At the r²SCAN level, Ge-site Co in perovskite ZnGeO3 in Pnma (1/8 substitution) (remark: doubtful: the run may have ended in a false, metastable or unconverged electronic or spin state) shows a theoretical maximum gap around the Fermi energy of 1.375 eV and a theoretical gap between the highest occupied and lowest unoccupied levels of 0.332 eV.
At the GGA-PBEsol level, P substituting for Te in Rb4HfTe4 in I-42m (1 in 16) shows a theoretical maximum gap around the Fermi energy of 1.825 eV and a theoretical gap between the highest occupied and lowest unoccupied levels of 0.136 eV.
At the HSE level, InBiTe in Pnma shows a theoretical maximum gap around the Fermi energy of 1.007 eV and a theoretical gap between the highest occupied and lowest unoccupied levels of 1.007 eV.
According to PBE0, Ni substituting for Cu (site 2 of 2) in kesterite Cu2ZnGeS4 in I-4 (25% Ni) (remark: doubtful: the step to a band edge, which was taken from another method's bands, may not hold here) has a theoretical maximum gap around the Fermi energy of 2.277 eV and a theoretical gap between the highest occupied and lowest unoccupied levels of 2.277 eV. In experiments on undoped Cu2ZnGeS4 (I-4), the band gap is 2.25 eV (single crystal, spectroscopic ellipsometry at room temperature).
At the HSE level, ScInAl2N4 in P3m1 shows a theoretical maximum gap around the Fermi energy of 2.194 eV and a theoretical gap between the highest occupied and lowest unoccupied levels of 2.194 eV.
At the HSE level, O-site Se (site 4 of 4) in SnAl4O7 in Pmn21 (1/28 substitution) shows a theoretical maximum gap around the Fermi energy of 4.510 eV and a theoretical gap between the highest occupied and lowest unoccupied levels of 4.510 eV.
According to mBEEF, Mg-site Na (site 3 of 3) in Mg5P8 in C2/m (1/20 substitution) has a theoretical maximum gap around the Fermi energy of 1.001 eV and a theoretical gap between the highest occupied and lowest unoccupied levels of 0.000 eV.
According to HSE, S-site P (site 1 of 2) in Pb2SSe in Pmmm (1/6 substitution) has a theoretical maximum gap around the Fermi energy of 0.438 eV and a theoretical gap between the highest occupied and lowest unoccupied levels of 0.000 eV. In experiments on undoped PbS0.5Se0.5 (alloy, Fm-3m), the band gap is 0.33 eV (300 K).
According to HISS, a neutral K monovacancy (site 1 of 2) in RbK2LaI6 in R3 (calculated in a cell of 30 atoms) has a theoretical maximum gap around the Fermi energy of 4.779 eV, a theoretical gap between the highest occupied and lowest unoccupied levels of 0.000 eV, a total magnetic moment per cell of 1 μ_B and a maximum local spin moment of 0.188 μ_B.
According to GGA-PBEsol, a neutral Au vacancy in SrLaAuSTe2 in Cmcm (36-atom cell) has a theoretical maximum gap around the Fermi energy of 0.781 eV and a theoretical gap between the highest occupied and lowest unoccupied levels of 0.000 eV.
According to r2SCANh, La-site Eu in double perovskite MgLa2TiO6 (1/8 substitution) has a theoretical maximum gap around the Fermi energy of 2.811 eV, a theoretical gap between the highest occupied and lowest unoccupied levels of 1.833 eV, a total magnetic moment per cell of 6 μ_B and a maximum local spin moment of 6.010 μ_B.
At the HSE level, a neutral In monovacancy (site 4 of 5) in In7GaTe8 in C2 (calculated in a cell of 32 atoms) shows a theoretical maximum gap around the Fermi energy of 0.228 eV and a theoretical gap between the highest occupied and lowest unoccupied levels of 0.000 eV.
At the HSE level, P substituting for S in ZnGa2S4 in P-42m (1 in 16) shows a theoretical maximum gap around the Fermi energy of 1.779 eV, a theoretical gap between the highest occupied and lowest unoccupied levels of 1.779 eV, a total magnetic moment per cell of 1 μ_B and a maximum local spin moment of 0.473 μ_B.
According to r²SCAN, a neutral native Cu interstitial in Rb2CuF5 in P4/mmm (calculated in a cell of 32 atoms) has a theoretical maximum gap around the Fermi energy of 2.701 eV and a theoretical gap between the highest occupied and lowest unoccupied levels of 0.349 eV.
At the HSE level, a neutral Li monovacancy in Rb2LiRhH6 in P-3m1 (calculated in a cell of 60 atoms) shows a theoretical maximum gap around the Fermi energy of 2.820 eV, a theoretical gap between the highest occupied and lowest unoccupied levels of 0.784 eV, a total magnetic moment per cell of 1 μ_B and a maximum local spin moment of 0.273 μ_B.
At the DFT-LDA level, Zr-site Bi in ZrF4 in I41/amd (1/8 substitution) shows a theoretical maximum gap around the Fermi energy of 4.377 eV and a theoretical gap between the highest occupied and lowest unoccupied levels of 0.210 eV.
At the DD-RSH-CAM level, Gd substituting for Zr in monoclinic ZrO2 in P21/c (1 in 8) shows a theoretical maximum gap around the Fermi energy of 4.374 eV, a theoretical gap between the highest occupied and lowest unoccupied levels of 1.623 eV, a total magnetic moment per cell of 6 μ_B and a maximum local spin moment of 6.964 μ_B. When undoped ZrO2 (P21/c) is measured, the band gap is 5.5 eV.
According to HSE03, a neutral Si-on-Sn antisite defect in Si2GeSn in I212121 (calculated in a cell of 32 atoms) has a theoretical maximum gap around the Fermi energy of 0.684 eV and a theoretical gap between the highest occupied and lowest unoccupied levels of 0.684 eV.
At the DD-r2SCANH level, CoGaB2O6 in R-3 shows a theoretical maximum gap around the Fermi energy of 5.196 eV and a theoretical gap between the highest occupied and lowest unoccupied levels of 5.196 eV.
At the HSE level, PbSe2 in I4/mcm shows a theoretical maximum gap around the Fermi energy of 0.288 eV and a theoretical gap between the highest occupied and lowest unoccupied levels of 0.288 eV.
At the DD-r2SCANH level, ZnTe in P-3m1 shows a theoretical maximum gap around the Fermi energy of 2.064 eV and a theoretical gap between the highest occupied and lowest unoccupied levels of 2.064 eV. Experiment gives ZnTe (sphalerite, F-43m) a band gap of 2.2 eV.
At the BLYP level, a neutral Si vacancy (site 5 of 5) in GeSi5 in P-6m2 (48-atom cell) (remark: doubtful: the cell, or its vacuum, may be too small for this result) shows a theoretical maximum gap around the Fermi energy of 0.380 eV and a theoretical gap between the highest occupied and lowest unoccupied levels of 0.380 eV.
At the BEEF-vdW level, Al-site Ru in 2H-AgAlO2 (1/8 substitution) (remark: doubtful) shows a theoretical maximum gap around the Fermi energy of 0.380 eV. When undoped AgAlO2 (Pna21) is measured, the band gap is 2.95 eV (powder).
According to HSE, ScPbIO6 in P312 has a theoretical maximum gap around the Fermi energy of 3.337 eV and a theoretical gap between the highest occupied and lowest unoccupied levels of 3.337 eV.
At the rVV10 level, a neutral Sn monovacancy (3-fold site) in Sn2OF2 in C2/m (calculated in a cell of 30 atoms) shows a theoretical maximum gap around the Fermi energy of 0.886 eV and a theoretical gap between the highest occupied and lowest unoccupied levels of 0.886 eV.
According to HSE, Sb-site Bi in Fr2RbSb in P63/mmc (1/8 substitution) has a theoretical maximum gap around the Fermi energy of 0.262 eV and a theoretical gap between the highest occupied and lowest unoccupied levels of 0.262 eV.
At the GGA-PBEsol level, Pb-site Ga in orthorhombic PbCl2 (1/8 substitution) shows a theoretical maximum gap around the Fermi energy of 1.619 eV and a theoretical gap between the highest occupied and lowest unoccupied levels of 0.473 eV. Measurements on undoped PbCl2 (orthorhombic, Pnma) find a band gap of 4.86 eV (5 K, from n=1 and n=2 excitons, assumed hydrogenic, exciton series).
According to r²SCAN, Ga-site Ge in K2LiGaF6 in Fm-3m (1/4 substitution) has a theoretical maximum gap around the Fermi energy of 4.567 eV and a theoretical gap between the highest occupied and lowest unoccupied levels of 0.952 eV.
At the GGA-PBEsol level, a neutral Pb vacancy (next to 6 Se) in MgPb5S2Se4 in P-1 (36-atom cell) shows a theoretical maximum gap around the Fermi energy of 0.559 eV and a theoretical gap between the highest occupied and lowest unoccupied levels of 0.000 eV.
According to HSE, Zn-site Mg in ZnO in I4cm (1/16 substitution) has a theoretical maximum gap around the Fermi energy of 2.766 eV and a theoretical gap between the highest occupied and lowest unoccupied levels of 2.766 eV. In the lab, undoped ZnO (P63mc) shows a band gap of 3.28 eV (powder, 300 K, photoluminescence).
At the DD-r2SCANH level, a neutral F vacancy in AlSeO4F in P-1 (28-atom cell) (remark: doubtful: a hybrid seldom loses a moment, so this one has probably kept a false state from its start) shows a theoretical maximum gap around the Fermi energy of 3.788 eV, a theoretical gap between the highest occupied and lowest unoccupied levels of 0.000 eV, a total magnetic moment per cell of 0.000 μ_B and a maximum local spin moment of 0.000 μ_B.
According to HSE, a neutral Se monovacancy (site 4 of 7) in Cd6HgSe7 in R3m (calculated in a cell of 42 atoms) has a theoretical maximum gap around the Fermi energy of 1.144 eV and a theoretical gap between the highest occupied and lowest unoccupied levels of 1.144 eV.